{"formula": "Ga3CeO4", "sg": "Amm2", "case": "at a pressure of 15 GPa", "xc": "SevenNet-l3i5 (machine-learned potential)", "V/N [Å³/atom]": 12}
{"formula": "TaWS2Se2", "sg": "P3m1", "xc": "PBE+D3(BJ)", "V/N [Å³/atom]": 19}
{"formula": "Pt2SbAs", "sg": "P-6m2", "case": "+2% biaxial strain in the (0001) plane", "xc": "PBEsol", "V/N [Å³/atom]": 20}
{"formula": "cubic K2TeCl6", "sg": "Fm-3m", "measured": "volume 28.96 Å³/atom (diffraction)", "xc": "PBE", "V/N [Å³/atom]": 29}
{"formula": "Sc2AlGaO6", "sg": "R3", "xc": "PET-OMAD-S (machine-learned potential)", "V/N [Å³/atom]": 10}
{"formula": "C40 CrSi2", "sg": "P6222", "case": "at 3 GPa", "measured": "CrSi2 (P6422) at ambient pressure: volume 12.02 Å³/atom (diffraction)", "xc": "optB88-vdW", "V/N [Å³/atom]": 12}
{"formula": "PZT 50/50", "sg": "Pmm2", "xc": "vdW-DF-C09", "V/N [Å³/atom]": 14}
{"formula": "rock-salt CdTe", "sg": "Fm-3m", "measured": "CdTe (F-43m): volume 34.01 Å³/atom (diffraction)", "xc": "PBE", "V/N [Å³/atom]": 29}